Simulation summary

CAM-B3LYP gives CsRbMnF5 [Pmmm] a maximum local spin moment of 3.737 μ_B.

r2SCAN+D3(BJ) predicts that SnH₃BrClF [Pnma, No. 62] has a calculated band gap of 2.95 eV.

MS2 gives YbScRh2Te2 [P-4m2] a density of states N(E) averaged over approximately E_F ± 0.2 eV of 0.558 states/eV per atom.

HSE06 hybrid DFT gives Hf4NiAs [P4/mcc] a V/N of 18.6 Å3/atom.

DFT (PBEsol) predicts that a sheet of BiOBr (on the lattice of BiOCl) has an electron affinity (EA) of 4.63 eV.

DFT (PBEsol) predicts that Nb₂TaVGe₂ [Immm, No. 71] has a calculated band gap of 0.00 eV.

DFT-LDA gives Hf₃NbC₂Si₂ [P3m1, No. 156] (ε_[11̄00] = +4.5%, uniaxial) a density of states N(E) averaged over approximately E_F ± 0.2 eV of 0.418 states/eV per atom.

DFT-LDA gives PbSi₅Ge₆ [P3m1, No. 156] (external pressure of 0.5 GPa) a calculated band gap of 0.00 eV.

EAM (force field) predicts that Mo₂NiPt [Pmm2, No. 25] (external pressure of 2 GPa) has a V/N of 14.6 Å3/atom.

TM predicts that sphalerite (zinc(II) sulfide) has a calculated band gap of 2.32 eV. Experiment gives it a band gap of 3.68 eV (cubic, 298 K).

r2SCAN meta-GGA gives Y₂ScGaN₄ [C2, No. 5] a harmonic average of the effective mass of holes over crystal directions of 0.381 m0 and an energy relative to the Pmm2 ordering of 21.17 meV per atom.

PBEsol+D3(BJ) gives CdClI [C2/m] a V/N of 27.9 Å3/atom.

DD-RSH-CAM predicts that LaLuV2O8 [I-4m2] (-2.4% biaxial strain in the (100) plane) has a calculated E_g (direct) of 6.035 eV.

mTASK predicts that SrMg₂NiF₈ [P2/m, No. 10] (up-up-down spin configuration) has a maximum local spin moment of 1.853 μ_B.

HSE06 hybrid DFT gives Ni₄Au₃ [I4/mmm, No. 139] (nonmagnetic calculation) a calculated band gap of 0.00 eV.

r2SCAN meta-GGA gives PbCdSn₂Se₄ [P2/m, No. 10] a formation energy of -0.51 eV/atom.

N12-SX predicts that CsRbMgFeH₆ [P3m1, No. 156] has a calculated band gap of 3.66 eV.

PET-MAD-S 1.6 (machine-learned potential) gives Sr₂Mg₅Si₃ [P4mm, No. 99] a second-order elastic constant C44 of 36.89 GPa, a Poisson's ratio (Hill) of 0.194, a longitudinal sound speed in the polycrystalline material of 5.859 km s⁻¹, an aggregate shear-wave velocity V_S of 3.611 km s⁻¹ and a Debye temperature from elastic wave velocities of 411.4 K.

r2SCAN+SOC predicts that Lu₄AuCu₂Ga [R3̄m, No. 166] (fixed Sc₄AuCu₂Ga cell) has a density of states N(E) averaged over approximately E_F ± 0.2 eV of 0.526 states/eV per atom.

DD-RSH-CAM predicts that C₁₈H₁₀Cl₂O₂S₂ [P1̄, No. 2] has a calculated E_g (direct) of 3.085 eV. In experiments on it, the optical gap is 2.08 eV (295 K, optical spectroscopy).

DFT (PBEsol) gives Ti₅Co₄Al [P4/mmm, No. 123] a magnetic moment per atom of 0.23 μ_B/atom.

DFT (PBEsol) predicts that ordered Ge₀.₈₇₅Si₀.₁₂₅ [P4̄3m, No. 215] has an incompressibility of 72 GPa.

HSE06 hybrid DFT predicts that Cr₃Ge₅Se₂Te₆ [Cm, No. 8] has a magnetic moment per atom of 0.76 μ_B/atom.

HSE06 hybrid DFT gives MoNbAs₃ [C2/m, No. 12] a calculated band gap of 0.00 eV.

r2SCAN+rVV10 gives LaFe₂CoC [P4/mmm, No. 123] a formation energy of 0.29 eV/atom.

SevenNet-0 (machine-learned potential) gives Sr2Rh4NiP3 [P-4m2] (+2% biaxial strain in the (100) plane, other dimensions held) a ΔE vs. the undeformed cell of 11.01 meV per atom and an average in-plane stress (tensile positive) of 4.891 GPa.

PET-MAD-S 1.6 (machine-learned potential) gives Cs₂Rb₂HgSb₂ [R3̄m, No. 166] (fixed Cs₂K₂HgSb₂ cell) an incompressibility of 12 GPa.

HSE06 hybrid DFT predicts that KGdTe₂ [R3̄m, No. 166] (ε_[11̄00] = +1%, uniaxial) (remark: doubtful: the differences between the cells may be largely numerical noise or rounding) has a calculated band gap of 1.66 eV.

r2SCAN+SOC predicts that Sc3In5 [Cmmm] has a density of states N(E) averaged over approximately E_F ± 0.2 eV of 0.511 states/eV per atom.

r2SCAN+D3(BJ) predicts that NbPt₂SSe₅ [P3m1, No. 156] has a V/N of 21.4 Å3/atom.

r2SCAN+D3(BJ) predicts that ditellurium iodide [C2/m, No. 12] (shear strain of +6.75% between the [001] and [010] directions) has a calculated band gap of 0.50 eV. In experiments on unstrained Te2I (phase not stated), the band gap is 0.69 eV (single crystal, thermal gap from conductivity, electrical conductivity vs temperature).

AM05 gives TaTi₃P₂ [I4mm, No. 107] (remark: doubtful: the average over energy may be far from the value at the Fermi level itself, and can even change the other way) a density of states N(E) averaged over approximately E_F ± 0.2 eV of 0.603 states/eV per atom.